Computed values

Calculations on L12 ScGa3 with PBEsol yield a cell volume per atom of 17 A^3/atom. As measured, ScGa3 (Pm-3m) has a volume of 17.17 Å³/atom (diffraction).

Calculations on AgAuZnSiS4 (space group I-4, tetragonal) ((001) in-plane biaxial strain of +1%) with r2SCAN yield a cell volume per atom of 21 A^3/atom.